DFT results

According to AM05, TiSi [Cmcm] has a density of states within about 0.2 eV of the Fermi level of 0.381 states/eV per atom and a mean Fermi velocity of 3.355 10⁵ m/s.

According to r²SCAN+rVV10, Fe₅Ga₂Ni [#139] ((100) biaxial strain, ε = -1%) has a density of states within about 0.2 eV of the Fermi level of 0.525 states/eV per atom, a spin polarisation near the Fermi level of -59.99 %, a largest spin moment on one atom of 2.659 μB, an energy relative to the unstrained cell of 2.846 meV/atom and a mean in-plane stress, positive in tension of -4.062 GPa.

At the revTPSS level, IrIn2 [Fm-3m] shows a density of states within about 0.2 eV of the Fermi level of 0.487 states/eV per atom and a mean Fermi velocity of 8.390 10⁵ m/s.

According to HSE06, BaSbY [#129] has a density of states within about 0.2 eV of the Fermi level of 0.449 states/eV per atom.

According to PBEsol, Cu₃PSe₄ [#215] (+1% biaxial strain in (001), no Poisson relaxation) has a density of states within about 0.2 eV of the Fermi level of 0.353 states/eV per atom, an energy relative to the unstrained cell of 2.000 meV/atom and a mean in-plane stress, positive in tension of 1.506 GPa.

At the vdW-DF3-opt2 level, CCa₂Ge₂Os₂ [#12] shows a density of states within about 0.2 eV of the Fermi level of 0.351 states/eV per atom.

At the HISS+SOC level, CoNiAl5 [Cm] shows a density of states within about 0.2 eV of the Fermi level of 0.289 states/eV per atom.

At the HSE12s level, AgAuSc [#107] (+2% [110] uniaxial strain) shows a density of states within about 0.2 eV of the Fermi level of 0.297 states/eV per atom, a mean Fermi velocity of 6.634 10⁵ m/s, an energy relative to the unstrained cell of 4.368 meV/atom and a uniaxial stress, positive in tension of 3.634 GPa.

According to r2SCAN, Ag₃Al₂La [#65] has a density of states within about 0.2 eV of the Fermi level of 0.415 states/eV per atom, a Drude plasma energy (mean over directions) of 5.168 eV and a resistivity times mean free path, ρλ (mean over directions) of 13.43 10⁻¹⁶ Ω m².

At the HSE06 level, AlCuY₂ [#225] shows a density of states within about 0.2 eV of the Fermi level of 0.522 states/eV per atom, a mean Fermi velocity of 3.652 10⁵ m/s, a shear modulus (Hill average) of 39.24 GPa, a Young's modulus (Hill average) of 98.40 GPa, an elastic constant C11 of 105.2 GPa and an elastic constant C12 of 47.24 GPa.

According to PBEsol, ordered Sn₀.₃₇₅Si₀.₆₂₅ [#160] has a density of states within about 0.2 eV of the Fermi level of 0.195 states/eV per atom, a shear modulus (Hill average) of 26.53 GPa, a Young's modulus (Hill average) of 69.63 GPa, an elastic constant C11 of 90.23 GPa, an elastic constant C12 of 41.75 GPa and an elastic constant C13 of 42.72 GPa.

At the HSE06 level, SbTe₂Y₃ [#71] shows a density of states within about 0.2 eV of the Fermi level of 0.399 states/eV per atom.

According to HSE06, Ag₄CuRh [#97] (fixed Mg₄RhCu cell) has a density of states within about 0.2 eV of the Fermi level of 0.273 states/eV per atom.

At the MS2 level, Cu₄IrMg₂Pt [#139] shows a density of states within about 0.2 eV of the Fermi level of 0.334 states/eV per atom.

At the optB86b-vdW level, Ag₂CuMo [#139] shows a density of states within about 0.2 eV of the Fermi level of 1.087 states/eV per atom and a mean Fermi velocity of 2.145 10⁵ m/s.

According to r²SCAN+rVV10, GeYZn₂ [#123] ((001) biaxial strain, ε = +2.4%) has a density of states within about 0.2 eV of the Fermi level of 0.278 states/eV per atom and a mean Fermi velocity of 9.545 10⁵ m/s.

According to v2-sregTM, AuRh₃ [#187] (fixed IrRh₃ cell) has a density of states within about 0.2 eV of the Fermi level of 1.579 states/eV per atom and a mean Fermi velocity of 3.041 10⁵ m/s.

At the HSEsol level, IrRu [#51] shows a density of states within about 0.2 eV of the Fermi level of 0.634 states/eV per atom and a mean Fermi velocity of 6.642 10⁵ m/s.

At the PBEsol level, Cu3Au-type NiPt₃ (shear strain of +6.75% between the [110] and [001] directions) shows a density of states within about 0.2 eV of the Fermi level of 1.540 states/eV per atom, a mean Fermi velocity of 2.945 10⁵ m/s, a spin polarisation near the Fermi level of -41.97 %, a largest spin moment on one atom of 0.696 μB and a shear stress of 8.130 GPa.

According to vdW-DF-cx, AuTa [#59] has a density of states within about 0.2 eV of the Fermi level of 0.475 states/eV per atom and a mean Fermi velocity of 4.336 10⁵ m/s.

At the PBEsol level, AuBa₂Cu [#194] (+0.75% [11̄00] uniaxial strain) shows a density of states within about 0.2 eV of the Fermi level of 0.662 states/eV per atom, an energy relative to the unstrained cell of 0.239 meV/atom and a uniaxial stress, positive in tension of 0.283 GPa.

At the LDA level, Ba3In2Zn [P4/mmm] (remark: doubtful) shows a density of states within about 0.2 eV of the Fermi level of 0.867 states/eV per atom.

According to PBEsol, Zr3In [Pm-3n] has a density of states within about 0.2 eV of the Fermi level of 1.155 states/eV per atom, a shear modulus (Hill average) of 52.33 GPa, a Young's modulus (Hill average) of 134.8 GPa, an elastic constant C11 of 200.6 GPa, an elastic constant C12 of 58.50 GPa and an elastic constant C44 of 42.58 GPa.

At the HSE06 level, CuO₄Sr₂Zn [#123] shows a density of states within about 0.2 eV of the Fermi level of 0.068 states/eV per atom.

According to PBEsol, Ta2S5 [Cmmm] has a density of states within about 0.2 eV of the Fermi level of 0.531 states/eV per atom, a shear modulus (Hill average) of 37.13 GPa, a Young's modulus (Hill average) of 96.67 GPa, a Poisson's ratio (Hill average) of 0.302, a longitudinal speed of sound in a polycrystal of 5.014 km/s and a transverse speed of sound in a polycrystal of 2.672 km/s.

At the optB88-vdW level, RuN2 [Pnnm] (at 3 GPa) shows a density of states within about 0.2 eV of the Fermi level of 0.428 states/eV per atom.

At the HSE06 level, RuTa₃W₄ [#25] shows a density of states within about 0.2 eV of the Fermi level of 0.570 states/eV per atom.

At the SCAN+rVV10 level, ordered Si₀.₅Ge₀.₂₅Sn₀.₂₅ [#156] (-3% biaxial strain in (101̄0), no Poisson relaxation) shows a density of states within about 0.2 eV of the Fermi level of 0.108 states/eV per atom.

According to HSE06, Ag₂LaSb₂Zr [#164] has a density of states within about 0.2 eV of the Fermi level of 0.386 states/eV per atom.

According to mBEEF, C₄Si₃Ta [#160] has a density of states within about 0.2 eV of the Fermi level of 0.318 states/eV per atom.

At the PBEsol level, Mg₂NiSc₂ [#139] ((001) biaxial strain, ε = -1%) shows a density of states within about 0.2 eV of the Fermi level of 0.591 states/eV per atom, an energy relative to the unstrained cell of 1.133 meV/atom and a mean in-plane stress, positive in tension of -0.673 GPa.

As measured, unstrained Au (Fm-3m) has a plasma energy of 8.9 eV (Drude fit with constant interband permittivity), a plasma energy of 9.03 eV (Drude fit by eye to infrared optical constants) and a plasma energy of 8.83 eV (optical constants). According to PBEsol, Au (+0.75% [111] uniaxial strain) has a density of states within about 0.2 eV of the Fermi level of 0.285 states/eV per atom, a mean Fermi velocity of 13.37 10⁵ m/s, a Drude plasma energy (mean over directions) of 8.948 eV, a Drude plasma energy (in the basal plane) of 8.978 eV, a Drude plasma energy (along c) of 8.888 eV and a resistivity times mean free path, ρλ (mean over directions) of 8.354 10⁻¹⁶ Ω m².